When YNb2Si2 (P4/mbm) is calculated with r2SCAN, the formation energy is -0.70 eV/atom.

When Ti3TaC2N2 (R-3m) is calculated with r2SCAN, the calculated band gap is 0.00 eV.

We ran PBEsol on Ti2Fe3SbTe (Fd-3m) (remark: the magnetic order is undecided) and found that its magnetization M is 0.22 μB/atom.

We ran HSEsol on BaSrHg2O4 (C2/m) and found that its calculated smallest direct band-gap energy E_g,dir is 3.95 eV, its mass per unit volume is 6.72 g/cm³ and its decomposition energy (negative if stable) is 7 meV per atom.

We ran r2SCAN on NiAs-type CrSb (P63/mmc) and found that its compression modulus is 77 GPa.

We ran r2SCAN on BaFe2Al9 (P6/mmm) and found that its formation energy is -0.27 eV/atom.

We ran r2SCAN on Cs3Au2I (Cmmm) and found that its mass per unit volume is 5.94 g/cm³, its decomposition energy (negative if stable) is 16 meV per atom and its cohesive energy is 2.51 eV/atom.

We ran HSE06 on Li4BiS2Br3 (P3m1) and found that its calculated smallest direct band-gap energy E_g,dir is 2.53 eV.

When MnSnAs2 (Pna2_1) is calculated with PBEsol, the mean atomic volume is 25.1 A^3/atom.

When Co2I3Cl (C2) is calculated with a study of an altermagnet's splitting in HSE06 (with r2SCAN+rVV10's k-mesh correction) (remark: from a coarse k-mesh), the HSE06 mean altermagnetic band splitting is 0.103 eV.

We ran r2SCAN+rVV10 on Ba3AsI3 (I4132) and found that its mean atomic volume is 45.5 A^3/atom.

We ran r2SCAN on PbAuF8 (P-1) and found that its mean atomic volume is 14.7 A^3/atom.

We ran r2SCAN+U+rVV10 on orthorhombic La2CoO4 and found that its mass per unit volume is 6.91 g/cm³ and its decomposition energy (negative if stable) is 5 meV per atom.

When S3O4Cl4 (P1) is calculated with rev-vdW-DF2, the decomposition energy (negative if stable) is 103 meV per atom.

We ran HSE06 on LiBeP (P4/nmm) and found that its calculated band gap is 1.75 eV.

When TlVCl3 (P6_3/mmc) is calculated with r2SCAN+U, the magnetization M is 0.00 μB/atom.

When Sc9Ru4Rh3 (Pm-3m) is calculated with r2SCAN, the mass per unit volume is 6.79 g/cm³, the cohesive energy is 5.54 eV/atom and the density of states at the Fermi level is 0.56 per eV per atom.

We ran r2SCAN on Re2CoRuOs4 (Amm2) and found that its formation energy is -0.04 eV/atom.

When SrF2 (Pnma) is calculated with r2SCAN0, the calculated band gap is 10.82 eV.

As measured, CaTe (Fm-3m) has a formation enthalpy of -65 kcal/mol (NaCl type, 298 K). We ran HSE06 on B1 calcium telluride and found that its formation energy is -1.85 eV/atom.

When antifluorite lithium telluride is calculated with G0W0 from r2SCAN (with r2SCAN's spin-orbit coupling added), the calculated smallest direct gap from G0W0 with spin-orbit coupling is 4.69 eV and the calculated difference between the direct and fundamental band gaps (G0W0+SOC) is 0.77 eV.

When GdVO4 (I41/amd) is measured, the volume is 13.86 Å³/atom (293 K, diffraction). When GdVO4 (I41/amd) is calculated with PBE, the mean atomic volume is 14.1 A^3/atom.

When Li5ON (P3m1) is calculated with r2SCAN, the formation energy is -1.01 eV/atom.

We ran PBEsol on KAuS2 (Pmmm) and found that its mean atomic volume is 25.8 A^3/atom.

When NiCoGeO4 (Imma) is calculated with r2SCAN+U, the formation energy is -1.59 eV/atom.

When CsCl (Pm-3m) is measured, the band gap is 8.3 eV. We ran HSE06 on CsCl (P-6m2) and found that its calculated smallest direct band-gap energy E_g,dir is 6.23 eV.

When Ca2Rh5SiB (R-3m) is calculated with the learned potential PET-MAD, at its own relaxed structure and not DFT's, the V_0 (MLIP-relaxed structure) is 15.82 A^3/atom, the ML-potential energy of formation for structures optimised with the same potential is -0.639 eV/atom and the energy relative to competing phases from a machine-learning potential at its own optimized geometries is 78 meV per atom.

We ran r2SCAN+U on NaFeAsO4 (P1) and found that its largest local moment is 3.46 Bohr magnetons, its magnetisation μ_0M is 0.00 T and its magnetic energy difference ΔE = E_other − E_FM (lowest-energy other order) is -6 meV per magnetic atom.

When LiFe5O8 (spinel) is measured, the saturation magnetisation is 0.375 T. We ran HSE06 on lithium ferrite (LiFe5O8) (R3m) and found that its largest local moment is 4.00 Bohr magnetons, its magnetisation μ_0M is 0.80 T and its magnetic energy difference ΔE = E_other − E_FM (lowest-energy other order) is -189 meV per magnetic atom.

In experiments on POF3 (phase not stated), the density is 1.7 g/cm³ (at the melting point). When phosphorus oxyfluoride (POF3) (Pnma) is calculated with r2SCAN+D4, the mass per unit volume is 2.22 g/cm³ and the decomposition energy (negative if stable) is 30 meV per atom.

When BaIr4B4 (I4/m) (no spin) is calculated with r2SCAN, the formation energy is -0.41 eV/atom.

When vimsite (calcium metaborate dihydrate) is calculated with r2SCAN+rVV10, the calculated band gap is 6.15 eV.